Simulation summary

r2SCAN meta-GGA run on Lu5C2Cl9 in #2 finished: formation energy from the elements = -2.00 eV/atom
G0W0 with spin-orbit coupling run on SrLaAlO4 (strontium lanthanum aluminum oxide) in #107 finished: calculated band gap = 5.45 eV
r2SCAN meta-GGA run on YZr2N3 in P-3m1 finished: calculated band gap = 0.00 eV
GW (G₀W₀@r2SCAN) run on ordered ZnGe0.5Si0.5N2 in #4, start: r²SCAN finished: calculated band gap = 4.41 eV
r2SCAN+rVV10 run on Mg-In compound Mg3In in #194, (10-10) surface finished: work function φ = 3.95 eV
r2SCAN+rVV10 run on Pd3S8 (palladium sulfide) in #148 finished: modulus of elasticity in shear = 24 GPa, Young's modulus E = 64 GPa
r2SCANh run on FeGa7Al24N32 in Cm finished: calculated band gap = 3.38 eV
r2SCAN meta-GGA run on CoO2 in P42/mnm finished: atomic volume = 8.5 Å³/atom [measured: CoO2 (Cm): volume 10.12 Å³/atom (diffraction)]
r2SCAN meta-GGA run on HfNi6Si4 in P-6m2, (20-21) surface (remark: on the NiSi side of (20−21), next to Hf and Ni) finished: r2SCAN dissociative adsorption energy of NH3 (adjacent fragments) = -1.87 eV
DFT (PBEsol) run on Ta-W compound Ta3W2 in #139 finished: modulus of elasticity in shear = 72 GPa, Young's modulus E = 198 GPa [measured: Ta0.6W0.4 (alloy, Im-3m): Young's modulus 290 GPa (polycrystal, powder metallurgy, read from smoothed curve)]
r2SCAN meta-GGA run on EuMn2O5 in Pbam finished: formation energy from the elements = -2.50 eV/atom
r2SCAN meta-GGA run on HfPt2Ag in Pmmn finished: modulus of elasticity in shear = 70 GPa, Young's modulus E = 189 GPa
r2SCAN+U run on ZnCrP2O7 in P-1 finished: modulus of elasticity in shear = 52 GPa, Young's modulus E = 136 GPa
r2SCAN+rVV10 run on Sr2Au3Sn in Pmm2 finished: modulus of elasticity in shear = 24 GPa, Young's modulus E = 64 GPa
r2SCAN+U run on orthorhombic W3Y2O12 finished: magnetization M = 0.00 μB per atom
HSE06 hybrid DFT run on BiTaO4 in P-1 finished: formation energy from the elements = -2.25 eV/atom